LaMnAl₆ [#123], ferromagnetically ordered
functional: HSE
computed bandgap energy: 0.00 eV

Y₄Ir₇Pb₆ [#229], uniaxial [001] strain of +1%, laterally clamped
functional: HSE
computed bandgap energy: 0.00 eV

ScAgSn₂Se₄ [#2], ordered, space group P-1
functional: M11
computed bandgap energy: 5.22 eV

Cd₂HgZn₂Te₅ [#160], R3m-ordered, unlike-pair fraction 30%
functional: GGA-PBEsol
remark: doubtful: the gap is so narrow that the bands may be inverted
average electron effective mass: 0.03 m₀

FeNiHf₂O₆ [#146]
functional: SevenNet-0 (machine-learned potential)
bulk modulus: 125 GPa

MgZnO₂ [#6]
functional: LDA
remark: doubtful: the cell isn't fully relaxed
formation energy from the elements: -2.19 eV atom⁻¹

chlorogermane [#36], at 1 GPa
functional: r2SCAN+D3(BJ)
average electron effective mass: 0.53 m₀

NaLi5S6 [R32]
functional: SevenNet-0 (machine-learned potential)
mean atomic volume: 17.5 Å³ per atom

Hf₂Cu₂PbSiAs₂ [#115]
functional: HSE
computed bandgap energy: 0.00 eV

CuPdAgIn [Pmm2]
functional: GGA-PBEsol
remark: doubtful
n at 589 nm: 1.735

Be2Hf [P6/mmm], +2.25% uniaxial strain along [11-20], other dimensions held
functional: r²SCAN
near-Fermi-level density of states (DOS, window half-width ≈ 0.2 eV): 0.493 states/eV per atom
Fermi velocity averaged over the Fermi surface: 5.513 10⁵ m/s
elastic strain energy: 5.310 meV/atom
uniaxial stress σ (positive in tension): 5.825 GPa

KFeAlH₆ [#149]
functional: GGA-PBEsol
average electron effective mass: 1.40 m₀

uranium trisilicide [#221], biaxially strained by +1.5% in the (001) plane
functional: PET-OMat-S (machine-learned potential)
mean atomic volume: 16.5 Å³ per atom
experimental value: unstrained USi3 (Pm-3m): volume = 16.36 Å³/atom (diffraction)

VCoGe₂ [#129], biaxially strained by -1% in the (001) plane
functional: PBEsol+DMFT
largest lasting magnetic moment of any d shell in the paramagnetic regime: 0.400 μB
max. d-shell μ_inst: 1.930 μB
ratio of the quasiparticle effective mass to the band mass: 1.415

Pb₂STe [#26]
functional: r²SCAN
remark: doubtful: it relaxed to a cell whose proportions differ from the given one's by over 8%
mean atomic volume: 37.7 Å³ per atom

NbRu₄Mo [#12]
functional: r²SCAN
bulk modulus: 273 GPa

SnNi₄S₄ [#121]
functional: HSE
formation energy from the elements: -0.08 eV atom⁻¹

IrSb₃Se₃S₅ [#8]
functional: LDA
remark: doubtful: it includes the strain energy of another functional's geometry
formation energy from the elements: -0.35 eV atom⁻¹

Al₆P₃AsSb₂ [#156]
functional: r2SCAN+D4
mean atomic volume: 23.5 Å³ per atom

CaSi2 [P42/mnm]
functional: r²SCAN
mean atomic volume: 31.8 Å³ per atom
experimental value: CaSi2 (P-3m1): volume = 22.25 Å³/atom (diffraction)

Pb₂NbIrO₆ [#225]
functional: SevenNet-l3i5 (machine-learned potential)
shear modulus (VRH average): 63.60 GPa
E_VRH: 172.6 GPa
elastic stiffness constant C11: 331.1 GPa
elastic stiffness constant C12: 134.8 GPa
elastic stiffness constant C44: 47.24 GPa
Poisson's ratio νH in the Hill approximation: 0.356

1T-palladium diselenide
functional: PBEsol+DMFT
largest lasting magnetic moment of any d shell in the paramagnetic regime: 0.040 μB
max. d-shell μ_inst: 0.944 μB
ratio of the quasiparticle effective mass to the band mass: 1.032

Cu₂SiSe₄ [#121], biaxially strained by +0.8% in the (110) plane
functional: LDA
near-Fermi-level density of states (DOS, window half-width ≈ 0.2 eV): 0.802 states/eV per atom

AuTlI₄ [#12]
functional: rev-vdW-DF2
formation energy from the elements: -0.53 eV atom⁻¹